Computed values

compound & symmetry & theory & calculated bandgap [eV] & measured \\
\hline
C14H10Br2Cu2N4 & C2/c & HSE & 1.7 & - \\
K$_{2}$TeO$_{3}$ (potassium tellurate(IV)) & #147 & HSE & 4.8 & - \\
Cu$_{3}$O$_{4}$Ti & #10 & HSE & 2.1 & Cu3O4Ti (phase not stated): optical gap 2.15 eV (powder, Tauc plot with exponent 1/2, UV-Vis DRS Tauc plot) \\
MoN$_{2}$OSr & #14 & HSE & 1.5 & - \\
PdPt$_{5}$Ti$_{2}$ & #55 & r²SCAN & 0.0 & - \\
CoSnTi$_{4}$ & #124 & r²SCAN & 0.0 & - \\
N$_{2}$PuSr & #166 & HSE & 1.2 & - \\
Rb2Ti(IO3)6 & R-3 & HSE & 4.0 & - \\
C$_{13}$H$_{10}$BrN$_{3}$O$_{3}$ & #2 & HSE & 3.6 & - \\
CI$_{2}$Lu$_{2}$ & #166 & HSE & 1.1 & - \\
Ag$_{2}$GeO$_{5}$Ti & #36 & HSE & 2.5 & - \\
Cs2Ca2BiAs & P4mm & HSE & 1.8 & - \\
Cu3GeSe3S & Cm & r²SCAN & 0.0 & - \\
Cr$_{4}$HfTi & #216 & r²SCAN & 0.0 & - \\
Au$_{8}$Ga$_{2}$Y & #12 & r²SCAN & 0.0 & - \\
Br$_{6}$Li$_{2}$Sn & #148 & HSE & 3.2 & - \\
Hg2CdTeSe2 & Cmc21 & GW (G₀W₀@HSE06) & 0.6 & - \\
MoSe$_{2}$Te$_{4}$W$_{2}$ & #156 & HSE & 0.4 & - \\
Cl$_{4}$FeNa$_{2}$ & #55 & HSE & 4.1 & - \\
F$_{6}$MnTlV & #5 & HSE & 3.5 & - \\
MnV$_{2}$O$_{6}$ (manganese(II) metavanadate) & #15 & HSE & 2.7 & MnV2O6 (C2/m): band gap 1.31 eV (powder, diffuse reflectance) \\
Tl2Cu3CrF12 & C2/m & HSE & 0.0 & - \\
C$_{9}$H$_{7}$BrO$_{2}$ & #1 & HSE & 3.6 & - \\
K6Pb2O5 & P-1 & r²SCAN & 2.5 & - \\